Compound	Symmetry	Case	Theory	Remark	Result	expt.
CaMgTaN3	P21/m	-	r2SCAN-L	-	mean electron mass 0.53 m_e	-
CaLaAgSi3	Fmmm	neutral Si self-interstitial, simulation box of 24 atoms	HSE06	-	density of states within about 0.4 eV of the Fermi level 0.317 states/eV per atom	-
V5CAs3	P6_3/mcm	substitutional Mn on the vanadium site (8-fold site), site fraction 1/20	BEEF-vdW	-	substitution energy 0.5 eV	-
RhPd5	Cmmm	(010) surface, 11.6 Å film	PBEsol	-	density of states within about 0.2 eV of the Fermi level 2.032 states/eV per atom	-
zinc-blende BeSe	-	substitutional P on the Be site, site fraction 1/27	MACE-MPA-0 (machine-learned potential)	-	substitution energy 4.2 eV	-
Mg4Ta3MnN8	R-3m	substitutional F on the N site (next to 3 Mg and 3 Ta), site fraction 1/16	PBEsol	doubtful: the cell isn't fully relaxed	density of states within about 0.4 eV of the Fermi level 0.377 states/eV per atom; spin polarisation near the Fermi level -22.75 %; net spin moment of the cell 3.841 μB; largest spin moment on one atom 1.925 μB	-
VW2Si6	C222	(001) surface, 19.3 Å film	r2SCAN	-	surface energy 2.2 J/m2	-
CaMgLaAg	P4mm	In substituting for Mg, 1 in 8	PBEsol	-	substitution energy -0.9 eV	-
Hf5Zn	P4/mmm	neutral Zn vacancy, 24-atom cell, Zn-rich	r2SCAN	-	defect formation energy 1.7 eV	-
FeSi-type RuSi	-	substitutional Ag on the Ru site, site fraction 1/16	HSE06	-	computed widest gap near the Fermi level 0.298 eV; computed gap between filled and empty levels 0.000 eV	undoped RuSi (P213): band gap 0.26 eV (electrical transport)
Y4ScAu5	P4/mmm	(1 1 0) face, 7.4 Å thick	PBEsol	-	computed band gap 0.0 eV	-
ordered Y3Sc0.5In0.5N4	P2/m	-	r2SCAN	-	lattice constant a 5.926 Å; lattice constant b 3.414 Å; lattice constant c 11.23 Å	-
LaRu2Sb2	I4/mmm	(1 0 1) face, 12.3 Å thick	N12	-	density of states within about 0.2 eV of the Fermi level 0.808 states/eV per atom	-
LaRhP	I41md	Sb substituting for P, 1 in 10	r2SCAN-L	-	density of states within about 0.4 eV of the Fermi level 0.583 states/eV per atom	-
L12 Pt3Sn	Pm-3m	-	PET-MAD-S 1.6 (machine-learned potential)	-	energy of formation -0.4 eV/atom	formation enthalpy -200 kJ/mol (give or take 0.022, at 298 K, by direct calorimetry)
Ti3V3C5N	P4/mmm	neutral C vacancy (site 1 of 3), 48-atom cell	PBEsol	doubtful	net spin moment of the cell 0.399 μB	-
Nb5Ga4	P6_3/mcm	substitutional In on the Ga site (9-fold site), site fraction 1/16	PBEsol	-	substitution energy 1.0 eV	-
ordered Zr0.5Ti1.5CS	P3m1	-	PET-OMat-S (machine-learned potential)	-	shear modulus (Hill average) 124.4 GPa; Young's modulus (Hill average) 301.2 GPa; elastic constant C11 317.2 GPa; elastic constant C12 83.24 GPa; elastic constant C13 112.5 GPa; elastic constant C33 314.1 GPa	-
NiPt3Cu12	Im-3m	-	LDA	-	density of states within about 0.4 eV of the Fermi level 0.551 states/eV per atom	-
Fe2Pd2Ni5	C2/m	-	PET-OMat-S (machine-learned potential)	-	elastic Debye temperature 406.0 K	-
Ta6CrAlC4	P-6m2	-	HSE06	-	density of states within about 0.4 eV of the Fermi level 0.224 states/eV per atom	-
Cr2AlC MAX phase	P6_3/mmc	substitutional Pd on the Cr site, site fraction 1/16	PBEsol	doubtful: the cells may be in different spin or electronic states, so their differences needn't come from the stated change	substitution energy 1.0 eV	-
Ca2MgCu2	P-3m1	substitutional Cd on the Mg site, site fraction 1/6	r2SCAN+rVV10	doubtful	density of states within about 0.4 eV of the Fermi level 0.639 states/eV per atom	-
Bi2Sb3GaTe9	Cm	sheet, layer count 1	r2SCAN+D3(BJ)	-	computed band gap 0.5 eV	-